Simulation summary

Q: What does LDA give for spinel Sn3N4 [Fd-3m]?
A: The calculated E_gap is 0.47 eV.
In the lab, it shows a band gap of 1.6 eV (powder, soft X-ray absorption and emission spectroscopy).

Task: estimate the BLYP result for monoclinic ordered Hf0.5Ti0.5Mo [P2/m].
Answer: cell volume per atom 17.8 Å³/atom

Q: What does GFN1-xTB (tight binding) give for β-SiC (under uniaxial strain of +2.4% in the [001] direction, other dimensions fixed)?
A: The strain energy is 6.568 meV per atom and the uniaxial stress σ (positive in tension) is 7.714 GPa.

Q: What does PBE0@PBE give for Rb2AgInCl6 double perovskite [Fm-3m]?
A: The calculated minimum direct energy gap is 3.140 eV.

Q: What does PET-OMat-S (machine-learned potential) give for MgZn3O4 [Pmm2] (-3% biaxial strain in the (001) plane)?
A: The cell volume per atom is 12.1 Å³/atom.

Task: estimate the PBE result for orthorhombic Ba2BiTaO6 [Pmm2] (remark: without LO-TO splitting).
Answer: highest optical phonon frequency at Γ 755 cm^-1

Task: estimate the PBEsol result for tetragonal La2NiVO6 [P4/mmm] (remark: doubtful: it includes the strain energy of another functional's geometry).
Answer: formation enthalpy -2.63 eV/atom

Q: What does PET-MAD-S 1.6 (machine-learned potential) give for cubic GaN [F-43m] (in the FeN lattice) (remark: without LO-TO splitting)?
A: The highest optical phonon frequency at Γ is 753 cm^-1.
Measurements on unstrained GaN (P63mc) find a highest zone-centre phonon of 692 cm⁻¹ (300 K, inelastic x-ray scattering).

Q: What does PBEsol give for Sr3ReH7 [P63/mmc]?
A: The formation enthalpy is -0.47 eV/atom.

Task: estimate the PBE result for Nb2CoAlS2 [Pm] (-1.5% uniaxial strain along [100]).
Answer: maximum distance from Nb to its first-shell neighbors 2.784 Å and avg. transverse strain εT 0.364 %

Task: estimate the r2SCAN result for orthorhombic ordered Hf0.5Zr0.5TaSi2 [Pmm2] (+2% (001) biaxial strain).
Answer: cell parameter a 3.102 Å, lattice constant b 8.677 Å, lattice parameter c 5.097 Å, D_calc 9.005 g cm⁻³, average nearest-neighbor distance 2.744 Å and smallest first-neighbour distance of hafnium 2.841 Å

Task: estimate the LAK result for ZrTiH2 [Pmmm].
Answer: density of states within about 0.2 eV of the Fermi energy 0.448 states/eV per atom and mean Fermi speed 3.362 10⁵ m/s

Q: What does SevenNet-0 (machine-learned potential) give for AlN (+3% (0001) biaxial strain)?
A: The cell volume per atom is 11.0 Å³/atom.
In the lab, unstrained AlN (P63mc) shows a volume of 10.43 Å³/atom (diffraction).

Task: estimate the r2SCAN result for trigonal ordered Ge0.5Si0.5O2 [P321] (at 3 gigapascals).
Answer: cell volume per atom 15.6 Å³/atom

Task: estimate the r²SCAN+rVV10 result for a two-dimensional crystal of TiBr2 (uniaxially strained by +1.2% along a shortest lattice vector).
Answer: strain energy 1.131 meV per atom and 2D uniaxial stress σ (positive in tension) 0.846 N/m

Task: estimate the PBEsol result for rhombohedral Hf2Zr2CN3 [R-3m].
Answer: calculated E_gap 0.00 eV

Task: estimate the PET-MAD-S 1.6 (machine-learned potential) result for tetragonal Mg2HgSeTe2 [I-4m2] (+3.6% (001) biaxial strain).
Answer: strain energy 8.990 meV per atom and avg. in-plane stress (+ = tension) 1.291 GPa

Task: estimate the PBE0 result for orthorhombic Ca5Ga2As6 [Pbam] (-1.2% (100) biaxial strain).
Answer: calculated minimum direct energy gap 1.474 eV

Q: What does LDA give for monoclinic SbPN2Cl4 [Cm] (in the BiPN2Cl4 lattice)?
A: The calculated E_gap is 2.29 eV.

Task: estimate the r2SCAN result for orthorhombic ordered Mg0.75Zn0.25O [Cmmm].
Answer: calculated E_gap 4.21 eV

Task: estimate the MACE-MPA-0 (machine-learned potential) result for L12 Ni3Mn [Pm-3m].
Answer: shear modulus (VRH average) 99.79 GPa, Young's modulus E in the Hill approximation 255.0 GPa, c11 285.9 GPa, c12 144.1 GPa, c44 125.5 GPa and νH 0.278

Task: estimate the GFN1-xTB (tight binding) result for trigonal ordered In0.5Ga0.5N [P3m1] (ordered P3m1 structure with 50% unlike-atom pairs).
Answer: energy measured from that of the P3m1 ordering with an unlike-pair fraction of 25% -5.242 meV per atom

Q: What does PBEsol give for tetragonal WRe3 [P4/mmm]?
A: The density of states within about 0.2 eV of the Fermi energy is 0.911 states/eV per atom, the shear modulus (VRH average) is 127.9 GPa, the Young's modulus E in the Hill approximation is 344.0 GPa, the c11 is 566.5 GPa, the c12 is 217.5 GPa and the c13 is 319.7 GPa.

Q: What does PBE+D3 give for cubic SrF2 [Fm-3m]?
A: The cell volume per atom is 16.6 Å³/atom.
As measured, it has a volume of 15.54 Å³/atom (diffraction).